Simulation summary

With DFT-HSE06, we obtain for Mg₈SeSTe₆ (Pm, #6) a calculated energy gap of 3.3 eV. With DFT-PBEsol, we obtain for calcium aluminum cobalt oxide (Ca₂AlCoO₅) (P1, #1) (remark: not the ground state) a calculated energy gap of 0.0 eV. Calculations on Heusler Co2MnGa (Fm-3m) (+1.6% uniaxial strain along [110], other dimensions held) with DFT-PBEsol yield a calculated energy gap of 0.0 eV. When unstrained Co2MnGa (Fm-3m) is measured, the band gap is 0 eV (a metal, no gap). With DFT-HSE06, we obtain for Mg₄SSe₃ (Pm-3m, #221) (uniaxial strain ε = -1.5% along [001]) a calculated energy gap of 2.8 eV. Calculations on TiMo₂Ru intermetallic (I4/mmm, #139) with DFT-r2SCAN yield a calculated energy gap of 0.0 eV. Calculations on MgS (P42/mnm) (at 6 GPa) with DD-r2SCANH yield a calculated energy gap of 4.6 eV. Calculations on Mg₄ZnSSeTe₃ (Cm, #8) with DFT (LDA) yield a calculated energy gap of 1.3 eV. Calculations on Au₃NbSeTe₃ (R3m, #160) with r2SCAN0 yield a calculated energy gap of 2.4 eV. With DFT-PBEsol, we obtain for Pb₃S₂Br₂ (C2/m, #12) a calculated energy gap of 1.2 eV. With HISS, we obtain for Ba3La (Cmmm) a calculated energy gap of 0.0 eV. Calculations on ErZrTi2P2 (I4mm) with DFT-HSE06 yield a calculated energy gap of 0.0 eV. Calculations on InAlAsSb (Pmmn, #59) with HSEsol yield a calculated energy gap of 0.0 eV. With DSH, we obtain for CsSbSe2 (R3m) a calculated energy gap of 1.1 eV. With DFT-HSE06, we obtain for Al₂RuGa₃ intermetallic (R-3m, #166) a calculated energy gap of 0.0 eV. Calculations on cubic boron arsenide (uniaxial strain ε = -1.5% along [001]) with M11-L yield a calculated energy gap of 1.4 eV. When unstrained BAs (zincblende, F-43m) is measured, the band gap is 1.82 eV. With PBEsol+DMFT, we obtain for BaRu2SiP (I4mm) a calculated energy gap of 0.0 eV.